Simulation summary

the Sc-Cu-Al compound ScCuAl<sub>4</sub> (P4/mmm, tetragonal) was studied in phonons alone in r²SCAN, at 300 K, where its electron λ<sub>mfp</sub> (300 K, r2SCAN) equals 17.6 nm.

thallium silver oxide (TlAgO<sub>2</sub>) (P6<sub>3</sub>/mmc, hexagonal) was studied in r²SCAN+rVV10, where its cell volume per atom equals 16.0 Å^3/atom.

BeGeAs<sub>2</sub> (Pmc2<sub>1</sub>, orthorhombic) was studied in an optimally tuned hybrid (PBE-based), where its tuned fraction of short-range exact exchange equals 24.7 % and its spread of the WF selected for tuning equals 3.52 Å².

Within DFT (r2SCAN), Ag6NiGe2O6 (P-31m) is found to have a width of the transparency window above the lowest plasmon of 0.67 eV, a hyperbolic window width ΔE of 1.94 eV, a C* of 43, a lightness L* of 69, a colour coordinate a* of 14 and a yellowness (b*) of 40.

Within hybrid DFT (HSE06), ordered GeTe<sub>0.75</sub>Se<sub>0.25</sub> (R3m, rhombohedral) is found to have a calculated bandgap energy of 0.48 eV.

PbSi<sub>2</sub>Se<sub>2</sub> (P-3m1, trigonal) was studied in r²SCAN+rVV10, where its magnetic moment equals 0.00 μB per atom.

thallium zinc selenide (Tl<sub>2</sub>Zn<sub>3</sub>Se<sub>4</sub>) (P2/c, monoclinic) was studied in DFT (r2SCAN) (remark: with spin-orbit coupling), where its decomposition energy ΔE<sub>d</sub> (compound minus competing phases) equals 62 meV/atom.

Within r²SCAN+rVV10, the (310) surface of (SF<sub>3</sub>)(BF<sub>4</sub>) (I23, cubic) is found to have a surface energy of 0.04 J m⁻².

Within DFT (r2SCAN), the Li-Os-Rh compound Li<sub>6</sub>Os<sub>8</sub>Rh<sub>7</sub> (P-3m1, trigonal) is found to have a compression modulus of 172 GPa.

Within full matrix elements in PBEsol, on HSE06's bands, ordered Cd<sub>0.25</sub>Zn<sub>0.75</sub>Se (P6<sub>3</sub>mc, hexagonal) (carriers: electrons) is found to have an electron mobility calculated with full electron–phonon matrix elements of 810 cm² V⁻¹ s⁻¹.

Hg<sub>2</sub>SiTe<sub>4</sub> (I-4, tetragonal) (temperature: 300) was studied in Boltzmann equation in r²SCAN+rVV10, where its average κ<sub>L</sub> at 300 K (BTE, r2SCAN) equals 1.17 W/mK, its 300 K lattice thermal conductivity (LTC) in the lowest-κ direction from r2SCAN Boltzmann transport calculations equals 0.87 W/mK, its max-to-min anisotropy ratio of the phonon thermal conductivity at 300 K from r²SCAN BTE calculations equals 1.52, its r2SCAN Boltzmann-equation mean phonon linewidth relative to frequency at 300 K equals 3.19 % and its wave-like tunneling fraction of the lattice thermal conductivity at 300 K from the Boltzmann transport equation with r2SCAN equals 4.97 %.

Within DFT (r2SCAN), manganese germanide (Mn<sub>3</sub>Ge) (Cmcm, orthorhombic) is found to have a compression modulus of 74 GPa. Experimentally, Mn3Ge (hexagonal kagome, antiferromagnetic, P63/mmc) has a bulk modulus of 65.9 GPa (single crystal, 300 K, resonant ultrasound spectroscopy).

lithium copper antimonide (LiCuSb) (P6<sub>3</sub>mc, hexagonal) was studied in DFT (r2SCAN), where its plasma energy ħω_p (r2SCAN) equals 5.91 eV, its r2SCAN resistivity of a square wire of width 8 nm at 300 K equals 25.2 uOhm cm, its r2SCAN electron-phonon resistivity at 77 K in the Ziman approximation equals 3.95 uOhm cm, its r2SCAN Drude scattering time τ at 300 K equals 6.7 fs, its phonon-limited temperature coefficient of resistivity α (r2SCAN, 300 K) equals 0.353 % per K and its ρ<sub>max</sub>/ρ<sub>min</sub> over crystal directions in r2SCAN equals 1.26.

Within Boltzmann equation in r²SCAN, with Mo's mass set to 183.8, AlMoO4 (C2/m) (temperature: 300, mass of: Mo, mass: 183.8) is found to have a directionally averaged κ<sub>L</sub> at 300 K from the r2SCAN phonon BTE with one element's mass altered of 25.30 W/mK, a largest eigenvalue of κ<sub>lat</sub> (r2SCAN, phonon BTE, T = 300 K, one element's mass altered) of 35.02 W/mK, a smallest principal component of the lattice thermal conductivity tensor at 300 K from the Boltzmann transport equation with r²SCAN and a modified mass for one element of 14.53 W/mK, a ratio of maximum to minimum directional lattice thermal conductivity at 300 K from the Boltzmann transport equation with r2SCAN and an altered atomic mass for one element of 2.41, a mean phonon thermal conductivity of the isotopically pure crystal at 300 K from the Boltzmann transport equation in r2SCAN, with the mass of one element altered of 26.84 W/mK and a mean relative phonon linewidth at 300 K (BTE, r2SCAN, one element's mass changed) of 1.05 %.

lutetium scandium aluminum oxide (Lu<sub>2</sub>ScAlO<sub>6</sub>) (P2<sub>1</sub>/c, monoclinic) was studied in DFT (r2SCAN), where its E<sub>f</sub> equals -3.70 eV per atom.

CaMg(O<sub>2</sub>)<sub>2</sub> (P2<sub>1</sub>/c, monoclinic) (gap: G0W0) was studied in the Bethe-Salpeter equation (on r²SCAN's bands, from G0W0's gap), where its calculated excitation energy of the lowest bright exciton (using the G0W0 quasiparticle gap) equals 6.26 eV.

Within r²SCAN with the coupling to phonons, zirconium oxide (Zr<sub>2</sub>O<sub>3</sub>) (P-4m2, tetragonal) is found to have a linear specific heat coefficient at the r2SCAN level of 2.15 mJ/(mol K²).

Within r²SCAN+rVV10, SnTa2O6 (C2/c) is found to have a magnetic moment of 0.00 μB per atom.

copper tantalum niobium oxide (Cu<sub>2</sub>Ta<sub>3</sub>NbO<sub>11</sub>) (Cc, monoclinic) was studied in r²SCAN+U, where its compression modulus equals 182 GPa.

the Li-Ti-Pt-In compound LiTiPtIn (P4/nmm, tetragonal) was studied in DFT (r2SCAN), where its E<sub>f</sub> equals -0.54 eV per atom.

The (20-25) surface of tungsten rhenium carbide (WRe<sub>2</sub>C<sub>2</sub>) (P6<sub>3</sub>/mmc, hexagonal) was studied in DFT (r2SCAN), where its surface energy equals 3.86 J m⁻².

Within r²SCAN+rVV10, Tl<sub>3</sub>AsSe<sub>3</sub> (P2<sub>1</sub>3, cubic) is found to have a ρ<sub>calc</sub> of 7.54 g/cm³, a decomposition energy ΔE<sub>d</sub> (compound minus competing phases) of -29 meV/atom and an energy of cohesion of 2.98 eV per atom. Measurements on Tl3AsSe3 (R3m) find a density of 7.83 g/cm³.

Y<sub>3</sub>CO (Fddd, orthorhombic) was studied in anisotropic Eliashberg theory in PBEsol, where its critical temperature within the anisotropic Migdal–Eliashberg formalism equals 0.0 K.

Within r²SCAN+rVV10, magnesium vanadium sulfide (MgVS<sub>2</sub>) (R-3m, rhombohedral) (temperature: 300) is found to have a 4ph scattering rate Γ<sub>4ph</sub> normalised by the total rate for heat-carrying modes at 300 K (BTE with r2SCAN force constants) of 16.9 % and a MFP below which phonons contribute 50% of κ<sub>lat</sub> at 300 K (r²SCAN, BTE) of 20.4 nm.

SbPS<sub>4</sub> (C2, monoclinic) was studied in DD-r²SCANH with spin-orbit coupling, where its minimum direct energy gap less the fundamental gap with the dielectric-dependent hybrid DD-r²SCANH equals 0.12 eV.

zinc platinum oxide (ZnPt<sub>2</sub>O<sub>5</sub>) (Cc, monoclinic) was studied in hybrid DFT (HSE06), where its cell volume per atom equals 10.8 Å^3/atom.

Within DFT (r2SCAN), radium lanthanum titanium oxide (RaLa<sub>4</sub>Ti<sub>4</sub>O<sub>15</sub>) (P-3c1, trigonal) is found to have a high-frequency dielectric constant ε<sub>∞</sub> of 5.60, a lowest zone-centre optical mode frequency of 43 cm⁻¹, a highest phonon frequency at Γ with the non-analytical term correction of 750 cm⁻¹ and a mean infrared-active phonon frequency of 96 cm⁻¹.

GaSiAsSe (P-6m2, hexagonal) (temperature: 300) was studied in Boltzmann equation in PET-MAD, on a structure that the potential relaxed and DFT didn't, where its average κ<sub>L</sub> at 300 K (MLIP, BTE) equals 44.51 W/mK, its lattice thermal conductivity (LTC) along the highest-LTC direction, MLFF-based BTE, 300 K equals 65.96 W/mK, its lattice thermal conductivity along the least conductive direction at 300 K (BTE, machine-learned potential) equals 1.62 W/mK, its lattice thermal conductivity anisotropy ratio κ<sub>max</sub>/κ<sub>min</sub> at 300 K (BTE, machine-learned potential) equals 40.65, its average isotopically pure lattice thermal conductivity at 300 K (BTE, machine-learning potential) equals 46.39 W/mK and its mean frequency-normalised phonon linewidth at 300 K from MLIP-based Boltzmann transport equals 0.43 %.

Ba2SnSbO6 (P4/mmm) was studied in r²SCAN+rVV10, where its width of the transparency window above the lowest plasmon equals 0.15 eV, its hyperbolic window width ΔE equals 0.00 eV, its C* equals 24, its lightness L* equals 40, its colour coordinate a* equals 14 and its yellowness (b*) equals 19.

ordered Mg<sub>0.25</sub>Zn<sub>0.75</sub>Se (I-42m, tetragonal) (carriers: holes) was studied in a thermal average over PBEsol's bands (fitted to HSE06's, with spin-orbit coupling), where its HSE06 hole conductivity mass m*<sub>cond</sub> equals 0.779 mₑ.

strontium ruthenium arsenide (SrRu<sub>2</sub>As<sub>2</sub>) (I4/mmm, tetragonal) was studied in r²SCAN, with independent particles, where its k<sub>film</sub>(365 nm) equals 1.61 and its 365 nm refractive index (RI) of the film equals 1.98.

Within DFT (r2SCAN), NaW3O8 (Pmma) is found to have a minimum plasma energy over polarizations of 1.80 eV, a middle principal plasma frequency normalised by the highest of 0.37, a total solar absorptance of a smooth, flat surface of 42 %, a visible light transmission (VLT) at 10 nm film thickness of 75 %, a localised surface plasmon Q factor (−ε<sub>1</sub>/ε<sub>2</sub>) for 633 nm light of 1.54 and a R(633 nm) of 66 %.